First-principles data

Within hybrid DFT (HSE06), Cs2LiYI6 (Fm-3m) is found to have a lattice constant a of 12.03 Å, a density of 4.280 g/cm³ and a mean distance to the nearest neighbour of 3.255 Å. HfMo2Si2C5 (P3m1) was studied in DFT-PBEsol (remark: doubtful: the cell is unstable against strain in DFT), where its elastic constant C11 equals 313.4 GPa, its elastic constant C12 equals 138.8 GPa, its elastic constant C13 equals 141.1 GPa, its elastic constant C33 equals 421.8 GPa and its elastic constant C44 equals -78.42 GPa. zinc-blende InP (F-43m) was studied in DFT-PBEsol, where its volume equals 25 Å³/atom. Experimentally, it has a volume of 25.03 Å³/atom (diffraction). Within DFT-PBEsol, Pd2AgSn2 (P-3m1) is found to have a bulk modulus of 113 GPa. NaCuC2 (P4/mmm) (uniaxial strain ∥ [100]: +0.5%) was studied in rev-vdW-DF2, where its energy relative to the unstrained cell equals 0.022 meV/atom and its uniaxial stress, positive in tension equals 0.191 GPa. Within r2SCAN+D3(BJ), GaSbOS2 (P4/nmm) (remark: without LO-TO splitting) is found to have a highest zone-center phonon of 574 cm-1. Within PET-MAD-S 1.6 (machine-learned potential), double perovskite Ba2LuTaO6 (remark: doubtful: the cell's symmetry or starting geometry may have kept it from a lower structure) is found to have a lowest optical phonon at the zone centre (negative if imaginary) of -49.18 cm⁻¹. VFeP (P6_3/mmc) was studied in DFT (r2SCAN), where its volume equals 11 Å³/atom. Within PET-OMat-S (machine-learned potential), Cd5ZnTe4Se2 (Cm) is found to have a bulk modulus of 38 GPa. Within PET-MAD-S 1.6 (machine-learned potential), ordered Mg0.5Zn0.5O (R3m) (biaxially strained by +2% in the (0001) plane) is found to have a volume of 12 Å³/atom. Ca4AsS2Cl (I4/mmm) was studied in vdW-DF, where its formation energy equals -2.2 eV/atom. Sr2LaAl9 (R-3m) was studied in DFT (LDA), where its density of states within about 0.4 eV of the Fermi level equals 0.464 states/eV per atom. Within hybrid DFT (HSE06), Nb4AsP3 (Pmm2) (-4.5% biaxial strain in the (001) plane, other dimensions held) (remark: without LO-TO splitting) is found to have a highest zone-center phonon of 441 cm-1. MgIn2Se4 (I-42m) (biaxially strained by -0.8% in the (110) plane) was studied in WC, where its volume equals 27 Å³/atom. Ba2GeO4 (I4/mmm) (uniaxial strain ∥ [001]: +2%) was studied in PBEsol+D3, where its lowest optical phonon at the zone centre (negative if imaginary) equals 106.2 cm⁻¹. Within rVV10, GaB2 (P6/mmm) is found to have a volume of 10 Å³/atom. Ru2Ni (I4/mmm) was studied in SOGGA, where its resistivity times mean free path, ρλ (mean over directions) equals 4.867 10⁻¹⁶ Ω m², its resistivity times mean free path, ρλ (in the basal plane) equals 4.157 10⁻¹⁶ Ω m², its resistivity times mean free path, ρλ (along c) equals 7.394 10⁻¹⁶ Ω m², its Poisson's ratio (Hill average) equals 0.269, its longitudinal speed of sound in a polycrystal equals 6.632 km/s and its transverse speed of sound in a polycrystal equals 3.728 km/s. Na2MgHgF6 (R3) ([1-100] axis strained by +1%, remaining dimensions unchanged) was studied in HSEsol, where its computed smallest direct gap equals 4.959 eV. Within DFT (r2SCAN), ordered ZnS0.25Te0.75 (P3m1) is found to have a formation energy of -0.6 eV/atom. Within PET-OMat-S+D3(BJ) (machine-learned potential), MgCd2HgSe4 (Amm2) (remark: without LO-TO splitting) is found to have a highest zone-center phonon of 281 cm-1. SnPtS2Se2 (P-3m1) (biaxially strained by -1% in the (0001) plane) was studied in rVV10, where its lowest optical phonon at the zone centre (negative if imaginary) equals 29.42 cm⁻¹. Within hybrid DFT (HSE06), Re5Ga (Cmmm) (remark: without LO-TO splitting) is found to have a highest zone-center phonon of 233 cm-1. C54 TiSi2 (Fddd) (-2.4% uniaxial strain along [100]) was studied in MACE-MPA-0 (machine-learned potential), where its volume equals 14 Å³/atom. As measured, unstrained TiSi2 (Fddd) has a volume of 14.14 Å³/atom (diffraction). KLaO2 (P6_3/mmc) was studied in DFT-PBEsol (remark: without LO-TO splitting), where its highest zone-center phonon equals 433 cm-1.